Calculated properties

Compound & Symmetry & Case & Functional & Computed smallest direct gap [eV] & experiment \\
\hline
scotlandite (lead sulfite) & - & (0 1 0) surface plane, 8.0 Å film & r²SCAN & 2.959 & - \\
CdP$_2$SnS$_6$ & R$\bar{3}$, no. 148 & free-standing 2D crystal, 3 layers & HSE06@PBE & 2.335 & - \\
CdZn$_2$Se$_3$(11$\bar{2}$0) slab & P3m1, no. 156 & 4.0 Å film & HSE06@PBE & 3.187 & - \\
MgHg$_2$STe$_2$(11$\bar{2}$0) slab & P3m1, no. 156 & 4.5 Å film & HSE & 2.499 & - \\
CdZnTe2 & R3m & (11-20) surface, 9.0 Å film & PBE0@PBE & 2.902 & - \\
ordered W$_{0.5}$Mo$_{0.5}$S$_2$ & Pmmn, no. 59 & free-standing 2D crystal, 2 layers & HSEsol & 2.254 & bulk W0.5Mo0.5S2 (alloy, P63/mmc): smallest direct gap = 1.92 eV (80 K, reflectance) \\
copper(I) chloride & P4$_2$/ncm, no. 138 & - & PBE+D3(BJ) & 2.188 & CuCl (F-43m): band gap = 3.4 eV \\
GaNbS$_2$Se$_2$ & Pm, no. 6 & - & r2SCAN+rVV10 & 0.174 & - \\
MgZnCl4 & C2/m & - & PBE+D3 & 4.424 & - \\
mercury telluride & - & (110)-cut slab, about 7 Å thick, with Se for the outermost Te & GGA-PBEsol & 0.475 & - \\
Ga$_3$Al$_2$P$_2$As$_3$(11$\bar{2}$0) slab & R3m, no. 160 & 4.0 Å film & GGA-PBE & 1.929 & - \\
wurtzite boron nitride & - & - & HSE06@PBE & 10.07 & BN (hexagonal (layered), P63/mmc): smallest direct gap = 6.42 eV (film, 300 K, photocurrent excitation spectroscopy) \\